First-principles data

At the PBE level, Al2PAs [R3m] shows a directional harmonic mean hole mass ⟨1/mh*⟩⁻¹ of 0.318 m_e.
According to PBE, Zn2GaAl3O8 [Cm] (-2% uniaxial strain along [001]) has a V/N of 10 Å³ per atom.
At the PBEsol level, SnGe4Se5 [Cm] (-1% biaxial strain in the (001) plane) shows a strain energy Es of 1.446 meV per atom and a mean in-plane normal stress in the tension-positive convention of -0.974 GPa.
At the r2SCAN level, LaRuFe2O6 [R3] shows a magnetic moment per atom of 0.1 μB/atom.
According to AM05, CuFe2S4 [Fd-3m] (at 1.5 GPa) has an electronic density of states near the Fermi level (within about 0.4 eV) of 0.938 states/eV per atom, a spin polarization P close to the Fermi level of -62.11 % and a maximum local spin moment of 1.253 μ_B.
At the SevenNet-0 (machine-learned potential) level, rhombohedral antimony [R-3m] (+2% biaxial strain in the (0001) plane) shows a V/N of 33 Å³ per atom. Measurements on unstrained Sb (R-3m) find a volume of 30.21 Å³/atom (299 K, diffraction).
According to MACE-MPA-0 (machine-learned potential), Cd3Ga2O6 [R3m] has a bulk modulus K of 122 GPa.
At the HSE06 level, zinc telluride (ZnTe) [F-43m] (-0.8% biaxial strain in the (001) plane) shows a calculated bandgap energy of 2.0 eV. Experimentally, unstrained ZnTe (F-43m) has a band gap of 2.2 eV (approximate).
According to LDA, Zn3SeTe2 [I-4m2] has a lowest Γ-point phonon frequency excluding acoustic modes (imaginary reported as negative) of 45.13 cm⁻¹.
At the rigid-ion Morse (force field) level, tetragonal germanium oxide (+2.25% biaxial strain in the (001) plane) shows a V/N of 10 Å³ per atom. When unstrained GeO2 (P42/mnm) is measured, the volume is 9.26 Å³/atom (diffraction).
At the PBEsol level, GaZnAlO4 [R3m] (on the lattice of ScZnAlO4) shows a lowest Γ-point phonon frequency excluding acoustic modes (imaginary reported as negative) of 107.2 cm⁻¹.
At the PBEsol level, KCuVN2 [P-4m2] (-2% uniaxial strain along [110]) shows an electronic density of states near the Fermi level (within about 0.2 eV) of 0.408 states/eV per atom, a spin polarization P close to the Fermi level of 18.13 %, a maximum local spin moment of 0.682 μ_B, a strain energy Es of 4.322 meV per atom and a σ_uniaxial (tensile > 0) of -4.683 GPa.
At the r2SCAN level, a 2D sheet of HfZrBi2Br2 (+1.5% biaxial strain in its plane) shows a work function Φ of 4.4 eV.
At the PBE level, cesium hexafluorobismuthate (CsBiF6) [R-3] (+1% biaxial strain in the (0001) plane, other dimensions held) shows a static dielectric constant of 6.
At the MACE-MPA-0+D3(BJ) (machine-learned potential) level, orthorhombic barium indate shows a V/N of 17 Å³ per atom. When Ba2In2O5 (Ima2) is measured, the volume is 16.97 Å³/atom (diffraction).
According to PBEsol, Rb2PdAgF6 [Fm-3m] has a calculated bandgap energy of 0.0 eV.
According to r2SCAN, Sr3Hf2ZrO9 [P4/mmm] (+3% biaxial strain in the (001) plane, other dimensions held) (remark: doubtful) has a directional harmonic mean hole mass ⟨1/mh*⟩⁻¹ of 1.335 m_e.
According to PBEsol, CoGa2 [P4/mmm] (on the lattice of AgGa2) has an electronic density of states near the Fermi level (within about 0.2 eV) of 0.643 states/eV per atom, a mean Fermi speed of 4.178 10⁵ m/s, a spin polarization P close to the Fermi level of 16.82 % and a maximum local spin moment of 0.177 μ_B.
According to PBE+D3(BJ), SO2 [Pmc21] (remark: doubtful) has a b-axis lattice constant of 4.601 Å.
At the PBE level, CoCu3Al [P213] shows a magnetic moment per atom of 0.1 μB/atom.
According to r2SCAN, Ge8S3Se5 [C2/m] (at 1 GPa) has a V/N of 21 Å³ per atom.
At the PBE level, calcium tin oxide (CaSnO3) [Pm-3m] (on the lattice of PbSnO3) shows a modulus of rigidity (Hill average) of 74.30 GPa, an isotropic Young's modulus in the Voigt–Reuss–Hill (VRH) scheme of 184.7 GPa, an elastic tensor component C11 of 238.0 GPa, an elastic tensor component C12 of 60.35 GPa and an elastic tensor component C44 of 65.94 GPa. As measured, unstrained CaSnO3 (Pnma) has a shear modulus of 88 GPa (powder, ultrasonic interferometry).
At the PBEsol level, Zn2SSe [R3m] (-1.2% uniaxial strain along [0001]) (remark: without LO-TO splitting) shows a top zone-centre optical mode of 307 cm⁻¹.
According to HSE06@PBE, CdInAlO4 [Imma] (+4.5% biaxial strain in the (001) plane, other dimensions held) has a calculated bandgap energy of 2.4 eV.